## BaTeF6 (C2/m, #12)
rev-vdW-DF2 results
remark: doubtful
hole mass (harmonic mean over directions): 1.063 m_e

## Ba4Zn4SiGePb2 (Imm2, #44)
r2SCAN results
density: 6.073 g/cm³
mean distance to the nearest neighbour: 2.936 Å
lattice constant a: 4.585 Å
lattice constant b: 19.87 Å
lattice constant c: 7.957 Å
mean distance from Si to its 3 nearest neighbours: 2.619 Å

## Au2In3Sn (P-4m2, #115)
HSE06 results
calculated band gap: 0.00 eV

## NaSnAs (P3m1, #156)
HSE06 results
calculated band gap: 0.77 eV
experimental value: NaSnAs (P63mc): band gap = 0.65 eV (powder, diffuse reflectance)

## Cu2CdGeSSe3 (Cm, #8)
BEEF-vdW results
lowest optical phonon at the zone centre (negative if imaginary): 41.70 cm⁻¹

## InGa5As6 (Pmm2, #25)
r2SCAN results
volume: 23.6 Å³/atom

## Y2TeS (R-3m)
HSE06 results
formation energy: -1.89 eV/atom

## Be2SeS (Imma, #74)
r2SCAN+D3(BJ) results
hole mass (harmonic mean over directions): 0.648 m_e
highest zone-centre vibration of the computed cell: 678.7 cm⁻¹
energy of mixing from BeSe and BeS in the P4/nmm structure: 1.661 meV/atom

## NbMoSeTe3 (P3m1, #156), +1.5% biaxial strain in the (0001) plane
r2SCAN+rVV10 results
strain normal to the (0001) plane: -0.771 %

## InS (R3m, #160)
optB86b-vdW results
volume: 26.5 Å³/atom
experimental value: InS (Pnnm): volume = 23.29 Å³/atom (diffraction)

## Cs2K3LiF6 (C2, #5)
LDA results
formation energy: -3.10 eV/atom

## Ag2HgSiTe4 (Pmn21, #31)
MACE-MPA-0 (machine-learned potential) results
bulk modulus: 34 GPa

## HfSSe (P3m1, #156)
optB86b-vdW results
remark: doubtful: it includes the strain energy of another functional's geometry
formation energy: -1.35 eV/atom

## InGa5Sb6 (Pmm2, #25)
PET-OMat-S (machine-learned potential) results
lowest optical phonon at the zone centre (negative if imaginary): 35.60 cm⁻¹
mean lattice thermal conductivity at 300 K: 10.56 W/(m K)
mean lattice thermal conductivity at 300 K with a single isotope of each element: 10.67 W/(m K)

## YSc5C4 (C2/m, #12)
PBEsol results
density of states within about 0.4 eV of the Fermi level: 0.498 states/eV per atom
shear modulus (Hill average): 37.72 GPa
Young's modulus (Hill average): 95.44 GPa
highest zone-centre vibration of the computed cell: 608.8 cm⁻¹
energy of mixing from Y3C2 and Sc3C2 in the P-3m1 structure: 33.13 meV/atom
Poisson's ratio (Hill average): 0.265

## Mn2B (I4/mcm), at 8 GPa
HSE06 results
remark: without LO-TO splitting
highest zone-center phonon frequency: 658 cm-1